crystal	space group	case	functional	remark	theoretical direct band gap [eV]	experiment
cubic perovskite cesium magnesium fluoride	-	-	HSEsol	-	8.953	-
MgCd$_3$Te$_4$	#8	-1.2% equibiaxial strain in (010)	DFT-PBEsol	-	1.067	-
Zn$_4$InScO$_7$	#194	-	DFT-r2SCAN	-	1.782	-
PbTiO2S	Pmm2	at 6 GPa	DFT-HSE06	-	1.021	-
defect chalcopyrite cadmium indium telluride	-	-	HSE06@PBE	-	1.399	smallest direct gap = 1.25 eV (293 K, unpolarized, optical absorption)
GaAlN$_2$	#156	ε$_{biax}$ = -2.4% in the (11$\bar{2}$0) plane, all other strains zero	PBE0@PBE	-	4.920	-
SiO2	Ima2	-	HSE06@PBE	-	7.694	SiO2 (P42/mnm): optical gap = 8.75 eV (single crystal, 290 K, optical absorption threshold)
potassium palladium(II) chloride	#123	-	optB88-vdW	-	1.491	optical gap = 1.83 eV (single crystal, 8 K, optical absorption)
ZnTe	P63mc	+0.75% uniaxial strain along [11-20]	DFT-PBE	-	1.339	unstrained ZnTe (zinc blende, F-43m): band gap = 2.25 eV
AuBiP$_2$O$_7$	#5	-	DFT-r2SCAN	-	3.714	-
B3 zinc(II) oxide	-	-	GW (G0W0 from PBE)	-	1.537	band gap = 3.27 eV (zinc blende)
Sn2ZrGeO8	Pmm2	-	GW (G0W0 from PBE)	-	1.669	-
RbKNb$_2$O$_6$	#123	uniaxial [001] strain of +0.8%	DFT (LDA)	-	1.376	-
Cd$_3$S$_2$Se	#12	-1.2% equibiaxial strain in (001)	HSE06@PBE	-	0.673	-
BaHgF$_4$	#166	-	GLLB-SC	-	5.125	-
Al2AsSb	P3m1	-2% biaxial strain in the (0001) plane	HSE06@PBE	-	1.175	-
GeSiO$_4$	#65	P = 6 GPa	SCAN	-	3.638	-
Mg$_3$GeO$_4$	#8	+3% equibiaxial strain in (010)	mBJ	-	3.545	-
Sc$_4$GaN$_5$	#139	-	DFT-PBEsol	doubtful: the gap is so narrow that the bands may be crossed or inverted	0.045	-
wurtzite gallium(III) arsenide	-	[11$\bar{2}$0]–[1$\bar{1}$00] shear strain: +2.25%	DFT-PBE	-	0.432	unstrained GaAs (sphalerite, F-43m): band gap = 1.42 eV (298 K)
Y$_2$AlGaO$_6$	#146	-	mBJ	-	5.645	-
ordered In0.25Ga0.25Al0.5N	Cm	+1.2% uniaxial deformation along [010]	DFT (LDA)	-	1.974	-
TiSiC2	R3m	+1.5% biaxial strain in the (0001) plane, other dimensions held	DFT-PBEsol	-	1.381	-
Ba$_3$ZrHf$_2$O$_9$	#123	+0.5% equibiaxial strain in (001)	HSE06@PBE	-	5.380	-